formula	symmetry	case	method	remark	mean atomic volume [Å³/atom]	measured
Ni4AgSb	C2/m	-	LDA	-	13	-
wurtzite GaN	P63mc	-	WC	-	12	volume 11.52 Å³/atom (diffraction)
ordered K0.5Na0.5BaBr3	R3	under biaxial strain of -1.5% in the (0001) plane	GGA-PBEsol	-	38	-
Au2AgZn	P4/mmm	at a pressure of 16 GPa	MS-B86bl	-	15	-
ordered Mg0.5Cd0.25Zn0.25Te	Pmm2	-	r2SCAN+D3(BJ)-ATM	-	32	-
HfCo2Ag	P4/mmm	-	GGA-PBEsol	-	14	-
ordered GeS0.8Se0.2	C2/m	-	PET-OMat-S (machine-learned potential)	-	21	-
hexagonal FeGe	P6/mmm	under biaxial strain of +3% in the (10-10) plane	HISS	-	16	unstrained FeGe (P213): volume 12.89 Å³/atom (diffraction)
Li2CdGeSe2Te2	Fmm2	-	GGA-PBEsol	doubtful: two programs disagree under PBEsol	27	-
Bi2Se2Te	Immm	-	PET-OMAD-S+D3(BJ) (machine-learned potential)	doubtful: it relaxed to a cell whose proportions differ from the given one's by over 8%	30	Bi2Se2Te (R-3m): volume 29.43 Å³/atom (diffraction)
Ti3Co2Cu	P-3m1	-	PET-OMat-S (machine-learned potential)	-	14	-
YNi2In4	I4/mmm	-	r²SCAN	-	20	-
Ag2GeSTe2	P3m1	-	HSE06	-	23	-
Cd2SnS2Te	P3m1	-	GGA-PBEsol	-	23	-
ZnTlAlS4	I-4	-	r²SCAN	-	23	-
Rb2TiBr6	Fm-3m	-	MS1	-	35	-
SrMg2Ti2O7	Imm2	at a pressure of 4 GPa	HSE06	-	11	-
Sc2PN	R-3m	-	optB88-vdW	-	15	-
Ta2Cu2Si2AsP	P4mm	-	r²SCAN	-	15	-
Y2AsN	P4/mmm	at 5 GPa	WC	-	19	-
LaPd2In	R-3m	-	HISS	-	22	LaPd2In (P63/mmc): volume 21.84 Å³/atom (293 K, diffraction)
HgTe	F-43m	uniaxially strained by +1% along [111]	HSE06	-	36	unstrained HgTe (F-43m): volume 33.85 Å³/atom (diffraction)
TiNiGe	Pnma	under biaxial strain of +0.75% in the (001) plane	HISS	-	14	-
CsLaSeTe	R3m	-	PET-OMat-S (machine-learned potential)	-	40	-
V4NiGaC2	P-6m2	-	r2SCAN+rVV10	-	11	-
stannite BeCu2SnS4	-	-	r2SCAN+SOC	-	18	-
ordered RaCu2As0.5P1.5	Amm2	-	PET-MAD-S 1.6 (machine-learned potential)	-	21	-
SnPb3STe2Se	Pm	-	GGA-PBEsol	-	30	-
NbPt3	Fmmm	-	HISS	-	15	NbPt3 (P21/m): volume 15.35 Å³/atom (diffraction)
ordered Zr0.5Ti0.5PtSi	P-4m2	under biaxial strain of -1.5% in the (001) plane	LDA	-	17	-
B2NP	P3m1	at a pressure of 4 GPa	GFN1-xTB (tight binding)	-	9	-
1T-SnSe2	P-3m1	uniaxially strained by +2.25% along [1-100]	LDA	doubtful: it relaxed to a cell whose proportions differ from the given one's by over 8%	25	unstrained SnSe2 (P-3m1): volume 25.74 Å³/atom (diffraction)